We ran MACE-MPA-0 (machine-learned potential) on yttrium monotelluride (P-6m2) (+1.5% biaxial strain in the (0001) plane) and found that its volume is 29.9 A^3/atom. In experiments on unstrained YTe (Fm-3m), the volume is 28.57 Å³/atom (diffraction).

When CuAl2 (P-3m1) (+2% biaxial strain in the (0001) plane) is calculated with PET-OMat-S (machine-learned potential), the volume is 15.1 A^3/atom. In experiments on unstrained CuAl2 (I4/mcm), the volume is 14.96 Å³/atom (diffraction).

When TeMoO6 (P4/mmm) (at 5 GPa) is calculated with MACE-MPA-0 (machine-learned potential), the volume is 13.7 A^3/atom.

When NbN (Fm-3m) is calculated with LDA, the volume is 10.2 A^3/atom. Experiment gives it a volume of 10.57 Å³/atom (diffraction).